First-principles data

[RPA@r2SCAN] tetragonal PdMoTi2 [P4/mmm]: E_f = -0.40 eV/atom
[PET-OMat-S (machine-learned potential)] orthorhombic PtTi3B4 [Pmmm]: E_f = -0.98 eV/atom
[DFT (LDA)] full-Heusler SnNi2Nb: E_f = -0.26 eV/atom
[DFT-PBEsol] rhombohedral Al3La [R-3m]: E_f = -0.40 eV/atom [measured: Al3La (P63/mmc): formation enthalpy -176 kJ/mol (powder, direct calorimetry)]
[rev-vdW-DF2] cubic Al2Rh6B [Fm-3m] (remark: doubtful: it includes the strain energy of another functional's geometry): E_f = -0.50 eV/atom
[r2SCAN+SOC] orthorhombic TiNbC2 [Pmmn]: E_f = -0.90 eV/atom
[PET-OMat-S (machine-learned potential)] tetragonal NbTi2Si2 [P4/mbm]: E_f = -0.76 eV/atom
[DFT-HSE06] trigonal V3Ta2CN4 [P3m1]: E_f = -1.03 eV/atom
[DFT-r2SCAN] orthorhombic GaAu3Ba2 [Pmm2]: E_f = -0.75 eV/atom
[DFT-HSE06] rhombohedral TiNbCN [R3m]: E_f = -1.20 eV/atom
[PET-MAD-S 1.6 (machine-learned potential)] rhombohedral MoNbZrP3 [R3]: E_f = -1.05 eV/atom
[DFT (LDA)] rhombohedral AlGa2InAs4 [R3m]: E_f = -0.32 eV/atom